Simulation summary

[HSE06] NaCl-type InTe: E_f = -0.34 eV atom⁻¹ [expt.: InTe (I4/mcm): formation enthalpy -17.2 kcal/mol, or -0.373 eV/atom (298 K)]
[revPBE+D3] rock-salt PbTe (space group Fm-3m): calculated E_gap = 0.75 eV [expt.: band gap 0.29 eV (NaCl type, at L)]
[CAM-B3LYP] K3SmAs2S8 (space group C2/c), after r2SCAN+rVV10 structural relaxation (remark: 4f levels left out): calculated E_gap = 5.57 eV [expt.: band gap 2.2 eV (UV/vis/NIR spectroscopy)]
[PBE] Ni3S2 (space group R32): volume per atom = 13.5 A^3/atom [expt.: volume 13.60 Å³/atom (diffraction)]
[HSE06] monoclinic Bi3FeMo2O12: volume per atom = 14.0 A^3/atom
[vdW-DF2] perovskite EuTiO3 (space group Pm-3m): isotropic shear modulus = 94.7 GPa, Young's modulus (isotropic average) = 238 GPa, Poisson's ratio (polycrystalline average) = 0.260, C11 = 297 GPa, C12 = 99.8 GPa, C13 = 99.8 GPa [expt.: Young's modulus 280 GPa (from the resonant ultrasound elastic moduli of Li et al.), C11 307.2 GPa (cubic perovskite, single crystal, 288 K, resonant ultrasound spectroscopy), C12 107.1 GPa (at 288 K, by resonant ultrasound spectroscopy, on a single crystal)]
[PET-OMat, harmonic, on a structure that the potential relaxed and DFT didn't] LiF (space group Fm-3m) (remark: without LO-TO splitting): highest optical phonon frequency at Γ = 255 cm-1 [expt.: highest zone-centre phonon 305.2 cm⁻¹]
[CAM-B3LYP] monoclinic Cu2GeS3 (space group Cc), on the r2SCAN structure: calculated E_g (direct) = 3.79 eV [expt.: band gap 1.65 eV (powder, 295 K, quantum-efficiency edge)]
[revPBE+D3] CsTmZnTe3 (space group Cmcm): E_f = -1.03 eV atom⁻¹
[B3LYP] rock-salt NaBr (space group Fm-3m): total (electronic + ionic) dielectric constant = 7.5 [expt.: static permittivity 6.1 (NaCl type)]
[vdW-DF2] Rb2Cu2TiS4 (space group P4_2/mcm): volume per atom = 25.1 A^3/atom [expt.: volume 22.95 Å³/atom (153 K, diffraction)]
[rVV10] CuCd(SeO3)2 (space group P21/c) (remark: in its own antiferromagnetic order): magnetization M = 0.00 μB per atom
[PBE] B11 TiAu (space group P4/nmm): E_f = -0.45 eV atom⁻¹
[r2SCAN+D3] 3R-CuInO2: highest phonon frequency as q → 0 including the nonanalytic term = 724 cm-1
[HSEsol] CrS (space group C2/c): calculated E_g (direct) = 1.84 eV
[BEEF-vdW] NiSO4·H2O (space group C2/c): C33 = 87.6 GPa, C44 = 33.0 GPa, C66 = 29.9 GPa
[BLYP] δ-YH2: lattice parameter along the a axis = 5.256 angstrom [expt.: a = 5.2 Å (fluorite)]
[LAK] cotunnite-type PbBr2 (space group Pnma): calculated E_g (direct) = 3.77 eV [expt.: band gap 4.23 eV (from exciton spectrum)]
[PBE+D3] orthorhombic perovskite AgNbO3 (space group Pbcm): lattice parameter along the a axis = 5.578 angstrom, unit-cell edge length b = 5.648 angstrom, c-axis lattice parameter = 15.584 angstrom [expt.: a = 5.546, b = 5.603, c = 15.636 Å (292 K, diffraction, on the paper's own axes)]
[r2SCANh] TbB4 (space group P4/mbm): isotropic shear modulus = 156 GPa, Young's modulus (isotropic average) = 366 GPa, Poisson's ratio (polycrystalline average) = 0.176, C11 = 475 GPa, C12 = 75.0 GPa, C13 = 33.6 GPa
[PBE+U] ilmenite CoTiO3: total (electronic + ionic) dielectric constant = 24.3 [expt.: static permittivity 19.5 (ceramic, at microwave frequency)]
[LDA] AlSb (space group F-43m): highest phonon frequency as q → 0 including the nonanalytic term = 333 cm-1, longitudinal-optical (LO) phonon frequency at the Brillouin zone center = 333 cm-1 [expt.: zone-centre LO phonon 345 cm⁻¹ (ZnS structure, infrared reflectivity oscillator fit)]
[revPBE] BaY2ZnO5 (space group Pnma) (remark: of the electrons alone, at long wavelengths): RI = 2.12, optical birefringence = 0.0232
[HSE06, corrected for spin-orbit coupling] Sr2SnSe5 (space group P21212): E_f = -1.30 eV atom⁻¹